First-principles data

| Crystal | Symmetry | Case | Functional | Remark | Result | measured |
|---|---|---|---|---|---|---|
| Pt1 S4 Ti1 | C2/m | - | rVV10 | - | volume 19.8 Å³/atom | - |
| Si4 Ta1 Ti1 | Amm2 | uniaxial strain ε = +1% along [010] | PBEsol | - | calculated band gap 0.00 eV | - |
| C3 Si1 | P$\bar{4}$m2 | (001)-plane biaxial strain: +1.5% | PBEsol | without LO-TO splitting | highest zone-center phonon frequency 1036 cm-1 | - |
| Cu2 N2 Sr1 | P2/m | (010)-plane biaxial strain: -1.5% | SevenNet-0 (machine-learned potential) | - | volume 14.0 Å³/atom | - |
| Ge4 S1 Se3 | Pm | at 2 GPa | HSE06 | - | calculated band gap 1.05 eV | GeS0.25Se0.75 (alloy, Pnma): band gap = 1.27 eV (nanostructure, diffuse reflectance) |
| SrSc2SnO6 | R32 | - | PBE | - | calculated band gap 1.34 eV | - |
| Ag9 Bi1 In1 Sn1 | P3m1 | (0001)-plane biaxial strain: -1% | PBE | - | volume 19.7 Å³/atom | - |
| Hg1 S1 Sn1 Te1 | P4/mmm | at 1.5 GPa | PBEsol | - | density of states within about 0.2 eV of the Fermi level 0.372 states/eV per atom | - |